With DFT (PBE), we obtain for Mg3Zn5SSe7 [Pm, monoclinic] (-1.5% biaxial strain in the (010) plane) an average volume per atom of 23.9 A^3/atom. Calculations on NiAg3 [P4/mmm, tetragonal] with DFT (LDA) (remark: without LO-TO splitting) yield a highest-frequency Γ mode without LO–TO splitting of 233 1/cm. Calculations on Hf4GaAlC2 [P-6m2, hexagonal] (on the lattice of Ti4GaAlC2) with DFT (PBEsol) yield a calculated energy gap of 0.00 eV. Calculations on Hf3Pt [P63/mmc, hexagonal] (at 5 GPa) with DFT (PBEsol) yield a relative change in volume ΔV/V0 of -3.078 %. Calculations on AgInSSe [I212121, orthorhombic] with DFT (PBE) yield a heat of formation of -0.43 eV per atom. Calculations on CsH2SbO4 [P21, monoclinic] (-2.25% biaxial strain in the (001) plane) with DFT (PBE) yield a first-shell Sb bond distance (max.) of 1.941 angstrom and a relative change in the (001) interplanar spacing of 2.385 %. With DFT (LDA), we obtain for wurtzite indium(III) nitride an average volume per atom of 14.9 A^3/atom. Measurements on InN (P63mc) find a volume of 15.39 Å³/atom (diffraction). With DFT (LDA), we obtain for a 2D form of HfZrSe4 (remark: without LO-TO splitting) a highest-frequency Γ mode without LO–TO splitting of 248 1/cm.